Formula	Space group	Theory	Result	lab value
boron nitride	Amm2, no. 38	r²SCAN	atomic volume 24.4 Å^3/atom	BN (F-43m): volume 5.91 Å³/atom (diffraction)
Ba2 Cu3 Na1 S5	C2/m, no. 12	r2SCAN, harmonic	RMS displacement of Ba along one axis at 298 K (r2SCAN) 0.100 angstrom	-
Ce1 Co1 Fe1 Ni3	P-6m2, no. 187	r²SCAN	maximum on-site magnetic moment 2.84 μ_B; spontaneous magnetization 0.62 T; magnitude of the spin polarization at the Fermi level 72 %	-
Al1 Nb2 Ti3	P-3m1, no. 164	r²SCAN	enthalpy of formation -0.14 eV atom⁻¹	-